{"formula": "Pb2ZrSnO6 (lead zirconium tin oxide)", "sg": "P4/mmm", "case": "on the lattice of Pb2TiSnO6", "xc": "PBE", "calculated direct gap Eg,dir [eV]": 2.534}
{"formula": "Mn2Cl3Br3", "case": "nanosheet", "xc": "HSE06", "total magnetic moment per atom [μB per atom]": 1.00}
{"formula": "Pb2SSe", "sg": "R-3m", "xc": "PBE", "volume [Å³ per atom]": 28.4}
{"formula": "CuAu-ordered Ga2AsSb", "sg": "P-4m2", "case": "-1% uniaxial strain along [001]", "xc": "PW91", "calculated energy gap [eV]": 0.00, "expt.": "unstrained GaAs0.5Sb0.5 (alloy, F-43m): band gap 0.81 eV"}
{"formula": "TiSi3C4", "sg": "P3m1", "xc": "PBE", "volume [Å³ per atom]": 11.1}
{"formula": "CsAuF2 (cesium gold fluoride)", "sg": "R-3m", "case": "on the lattice of CsAgF2", "xc": "PBEsol+U", "remark": "doubtful: the gap is so narrow that the bands may be inverted", "directionally averaged hole effective mass (harmonic mean) [m_0]": 1.951}
{"formula": "In4As3Sb", "sg": "Amm2", "xc": "PET-OMat-S (machine-learned potential)", "volume [Å³ per atom]": 31.4}
{"formula": "In6AlAs7", "sg": "Cm", "case": "+0.8% uniaxial strain along [100]", "xc": "r2SCAN", "a-axis lattice constant [Å]": 18.77, "unit cell dimension b [Å]": 4.263, "lattice parameter c [Å]": 10.46, "mass per unit volume [g cm⁻³]": 5.319, "average distance from each atom to its closest neighbor [Å]": 2.592, "min. In–1NN distance [Å]": 2.631}
{"formula": "Al5P3As2", "sg": "R3m", "xc": "r2SCAN", "directionally averaged hole effective mass (harmonic mean) [m_0]": 0.379}
{"formula": "Hf2TiNiSi4 (hafnium titanium nickel silicide)", "sg": "Pm", "case": "+3.6% shear strain between [100] and [010]", "xc": "PET-MAD-S 1.6 (machine-learned potential)", "total energy per atom referenced to zero strain [meV/atom]": 5.897, "shear stress [GPa]": 3.371}
{"formula": "PtNiGeSi", "sg": "P21/m", "case": "+2.25% shear strain between [001] and [010]", "xc": "optB88-vdW", "DOS near EF (about ±0.2 eV) [states/eV per atom]": 0.369}
{"formula": "CdZnSe2 (cadmium zinc selenide)", "sg": "Cm", "case": "-2.4% biaxial strain in the (001) plane, other dimensions held", "xc": "HSE06@PBE", "calculated direct gap Eg,dir [eV]": 1.925, "expt.": "unstrained CdZnSe2 (alloy, F-43m): band gap 2.1 eV (experimental value quoted from Adachi's 2009 compilation)"}
{"formula": "Fe4STe3", "sg": "I4mm", "xc": "PBE+D3(BJ)", "a-axis lattice constant [Å]": 5.028, "lattice parameter c [Å]": 12.21, "mass per unit volume [g cm⁻³]": 6.867, "average distance from each atom to its closest neighbor [Å]": 2.366, "min. Te–1NN distance [Å]": 2.558, "maximum distance from Te to its first-shell neighbors [Å]": 2.561}
{"formula": "PbF2 (lead fluoride)", "sg": "P4_12_12", "xc": "PBE", "calculated direct gap Eg,dir [eV]": 4.295, "expt.": "PbF2 (cubic, Fm-3m): band gap 5.0 eV"}
{"formula": "Hf2TiO6", "sg": "Immm", "xc": "SevenNet-0 (machine-learned potential)", "lowest zone-center optical phonon frequency (negative if imaginary) [cm-1]": -87.73}
{"formula": "PHF2", "sg": "P2_12_12_1", "case": "-2.25% biaxial strain in the (001) plane", "xc": "PET-OMat-S+D3(BJ) (machine-learned potential)", "volume [Å³ per atom]": 12.4}